First-principles data

[SevenNet-l3i5 (machine-learned potential)] Al₃Ga₂NiSc₃ (No. 189) (remark: without LO-TO splitting): top zone-centre optical mode = 311 cm^-1
[DFT (r2SCAN)] Ga5Al3As8 (Cm), at 4 GPa: longest As bond length in the first coordination shell = 2.427 angstrom, volumetric strain = -4.735 %
[SG4] La3ScAl5Ga6 (F222) (remark: doubtful: it includes the strain energy of another functional's geometry): formation energy per atom = -0.55 eV/atom
[r²SCAN+rVV10] BSe (No. 42): mh* (harmonic average over directions) = 0.643 mₑ, median of the energy distribution of optical transitions = 6.433 eV
[GFN1-xTB (tight binding)] ordered Sn₀.₅Si₀.₃₇₅Ge₀.₁₂₅ (No. 156), +0.75% biaxial strain in the (0001) plane: volume = 27.8 A^3/atom
[DFT (r2SCAN)] Cu₃Ag₂Co₂ (No. 107): density = 9.451 g/cm³, mean NN distance = 2.570 angstrom, a = 2.664 angstrom, cell length c = 25.95 angstrom, average distance from the Ag site to its 12 nearest neighbors = 2.725 angstrom
[DFT (r2SCAN)] Zn₃Pt₅ (No. 55): density of states N(E) averaged over approximately EF ± 0.4 eV = 0.493 states/eV per atom, G_VRH = 69.59 GPa, Young's modulus (Voigt–Reuss–Hill average) = 188.2 GPa, Poisson's ratio (Voigt–Reuss–Hill average) = 0.352, longitudinal sound velocity vl (polycrystalline) = 4.264 km/s, aggregate shear-wave velocity VS = 2.038 km/s
[DFT (r2SCAN)] Ni₃PtBa₂ (No. 166): bulk modulus = 86 GPa
[DFT (PBEsol)] Ta₂TiSiC₄ (No. 160): density of states N(E) averaged over approximately EF ± 0.2 eV = 0.228 states/eV per atom
[SevenNet-0 (machine-learned potential)] GaZn₃Y₃La (No. 166), R-3m order with 25% unlike pairs: formation energy per atom = -0.43 eV/atom
[rVV10] C9H4BrN3S2 (P21/c): volume = 12.9 A^3/atom; vs measured: volume 13.59 Å³/atom (293 K, diffraction)
[mBEEF] SbBTe (R-3m) (remark: doubtful: it includes the strain energy of another functional's geometry): formation energy per atom = 0.49 eV/atom
[rVV10] HfZrTaS6 (Cm): softest optical mode frequency at q = 0 (negative if unstable) = 58.19 cm^-1
[optB88-vdW] GaZr₂B (No. 166), +1% biaxial strain in the (11-20) plane, other dimensions held: density of states N(E) averaged over approximately EF ± 0.2 eV = 0.530 states/eV per atom, average Fermi velocity = 4.174 10⁵ m/s
[DFT (PBEsol)] SnO₂ (No. 12): calculated band-gap energy = 1.26 eV; vs measured: SnO2 (rutile, P42/mnm): band gap 3.5 eV
[HSE06+D3(BJ)] C10H6As4O4 (Fmmm), +2.4% biaxial strain in the (001) plane: volume = 15.0 A^3/atom
[MS-PBEl] Al₂Ag₂S₃Te (No. 5), -0.8% uniaxial strain along [001]: electron effective mass m* = 0.22 mₑ
[MACE-MPA-0 (machine-learned potential)] Sn₂MnZr₄Hf₂ (No. 38) (remark: doubtful: it relaxed to a cell whose proportions differ from the given one's by over 8%): bulk modulus = 99 GPa
[DFT (PBEsol)] LuCaSeS (No. 99): elastic constant C33 = 198.8 GPa, elastic constant C44 = 34.40 GPa, Poisson's ratio (Voigt–Reuss–Hill average) = 0.240, longitudinal sound velocity vl (polycrystalline) = 4.779 km/s, aggregate shear-wave velocity VS = 2.794 km/s, elastic Debye temperature θD = 332.1 K
[DFT (r2SCAN)] NiIrMnTa (No. 47): magnetization M = 0.70 μB/atom
[DFT (PBEsol)] Sn₃Zn₃TaZr₂Mg₃ (No. 2), P-1 order with 44% unlike pairs: density of states N(E) averaged over approximately EF ± 0.4 eV = 0.450 states/eV per atom, E_rel (reference: P-1 ordering, 67% unlike pairs) = -3.338 meV atom⁻¹
[MACE-MPA-0+D3(BJ) (machine-learned potential)] In₃AlCd₂Se₈ (No. 166): volume = 25.4 A^3/atom
[r²SCAN+rVV10] SnZr₂S₂Se₄ (No. 156): electron effective mass m* = 0.48 mₑ
[SevenNet-0+D3(BJ) (machine-learned potential)] In5AsSb4 (I-4): bulk modulus = 43 GPa
[hybrid DFT (HSE06)] CdPb₃Te₄ (No. 166), -1.2% biaxial strain in the (0001) plane: electron effective mass m* = 0.18 mₑ
[DFT (r2SCAN)] Pt3Ni4Ge4 (P3m1), +1.6% uniaxial strain along [0001]: mean transverse normal strain = -0.491 %
[hybrid DFT (HSE06)] NbP₂ (No. 12), -3% biaxial strain in the (010) plane: volume = 15.1 A^3/atom
[DFT (r2SCAN)] GaAl₂In₃N₅As (No. 8), -1.5% uniaxial strain along [010]: longest Ga bond length in the first coordination shell = 2.319 angstrom, mean transverse normal strain = 0.388 %
[PET-OMat-S (machine-learned potential)] Al₅NAs₃Sb (No. 8): formation energy per atom = -0.33 eV/atom
[PET-OMat-S (machine-learned potential)] IrAgCo₄ (No. 123): formation energy per atom = 0.18 eV/atom
[PBEsol+DMFT] TiZnBr₆ (No. 148): max. long-lived d moment (PM state) = 0.000 μB, largest unscreened (instantaneous) d-shell local moment = 1.352 μB
[DFT (r2SCAN)] KYHfTiO6 (F-43m), at 4 GPa: electron effective mass m* = 0.54 mₑ